First-principles data

formula	space group	case	expt.	theory	remark	result
trigonal C4 Ge1 Mo1 W2	P3m1, no. 156	-	-	r²SCAN	-	ρ 9.642 g/cc; average nearest-neighbour interatomic distance 1.990 Å; lattice parameter a 3.175 Å; c 11.53 Å; mean bond length between the Ge site and its 4 nearest neighbours 1.977 Å
tetragonal C1 Hf2 N3 Nb2	P4/mmm, no. 123	-	-	PBEsol+DMFT	-	largest screened d-shell local moment in the paramagnetic phase 0.129 Bohr magnetons; max. d-shell μ_inst 1.625 Bohr magnetons; quasiparticle mass enhancement 1/Z 1.089
hexagonal In1 Rb1 S4 Y2	P-6m2, no. 187	+1% (11-20) biaxial strain	-	PBEsol	without LO-TO splitting	top zone-centre optical mode 303 cm-1
tetragonal Ag1 Ca1 Cu1	P4/nmm, no. 129	-	-	PBEsol	-	atomic volume 21 Å³/atom
monoclinic Nb7 Ta2	C2/m, no. 12	-	-	r2SCAN+D3(BJ)	-	DOS near E_F (about ±0.4 eV) 1.325 states/eV per atom
HfTaWMo	Pm	-	-	r²SCAN	-	ρ 15.17 g/cc; average nearest-neighbour interatomic distance 2.768 Å; lattice parameter a 2.899 Å; length of lattice vector b 4.561 Å; c 5.395 Å; β angle of the conventional unit cell 101.3 deg
tetragonal Ni1 Pt2 Ru3	P4/mmm, no. 123	-0.75% (100) biaxial strain	-	HSE06	-	DOS near E_F (about ±0.2 eV) 0.874 states/eV per atom; energy difference ΔE with respect to the unstrained lattice 2.519 meV atom⁻¹; average of the two in-plane principal stresses (tension taken as positive) -3.903 GPa
rhombohedral silver aluminum disulfide (AgAlS2)	R-3m, no. 166	+2% (0001) biaxial strain, out-of-plane dimension fixed	unstrained AgAlS2 (chalcopyrite, I-42d): band gap 3.13 eV	DD-RSH-CAM	-	calculated lowest direct band-gap energy E_dir 3.442 eV
trigonal Hf1 S1 Se7 Sn3	P3m1, no. 156	-	-	rVV10	-	atomic volume 26 Å³/atom
rhombohedral Ba1 O6 S2	R3, no. 146	-	-	r2SCAN+D3(BJ)	doubtful	c 15.72 Å
tetragonal Mn2 Nb1 Ti1	P4/mmm, no. 123	-	-	r2SCAN+rVV10	-	atomic volume 14 Å³/atom
orthorhombic As1 Sb1 Si1 Zn1	I2_12_12_1, no. 24	-	-	LDA	-	energy relative to the composition-weighted average of ZnSiAs2 and ZnSiSb2 in their I-42d forms 32.49 meV atom⁻¹
monoclinic Br1 Cl1 F4 K6	C2/m, no. 12	-	-	PBEsol	doubtful	hole conductivity effective mass (directional harmonic mean) 1.598 m0
fluorite-type PtGa2	Fm-3m	+2% uniaxial strain along [001]	-	TPSS	-	DOS near E_F (about ±0.2 eV) 0.387 states/eV per atom; ⟨v_F⟩ 10.39 10⁵ m/s; energy difference ΔE with respect to the unstrained lattice 0.734 meV atom⁻¹; tension-positive uniaxial stress 0.635 GPa
Na2LaO6I	R-3	+2% biaxial strain in the (11-20) plane, other dimensions held	-	PBEsol	-	static dielectric constant κ 23
tetragonal Cd1 Mg1 Te2	P-4m2, no. 115	-	-	PBEsol	-	calculated E_gap 1.4 eV
RhPt2Sn	P4/mmm	-	-	PBEsol+DMFT	-	largest screened d-shell local moment in the paramagnetic phase 0.117 Bohr magnetons; max. d-shell μ_inst 1.202 Bohr magnetons; quasiparticle mass enhancement 1/Z 1.109
trigonal Al1 As1 Ga1 N1	P3m1, no. 156	-	-	LDA	-	DOS near E_F (about ±0.2 eV) 0.143 states/eV per atom
rhombohedral Ge1 Pb4 Se3 Te2	R3m, no. 160	-	-	HSE06	-	ρ 7.772 g/cc; average nearest-neighbour interatomic distance 3.066 Å; lattice parameter a 4.375 Å; c 53.88 Å; mean bond length between the Ge site and its 6 nearest neighbours 2.919 Å
monoclinic Ag1 Au2 Zn1	C2/m, no. 12	-	-	HSE06	-	calculated E_gap 0.0 eV
Ra3Sr3Se2O4	P-1	-	-	PBEsol	without LO-TO splitting	top zone-centre optical mode 412 cm-1
orthorhombic scandium vanadate (ScVO4)	Cmcm, no. 63	-	ScVO4 (I41/amd): optical gap 3.49 eV (77 K, lowest band of the luminescence excitation spectrum)	HSE06	-	calculated E_gap 4.6 eV
cubic C1 Si3 Ti4	Pm-3m, no. 221	-	-	RPA@r2SCAN	-	heat of formation -0.2 eV per atom
cubic Al1 B3 N4	P-43m, no. 215	+1.5% uniaxial strain parallel to [111]	-	PBEsol	-	atomic volume 7 Å³/atom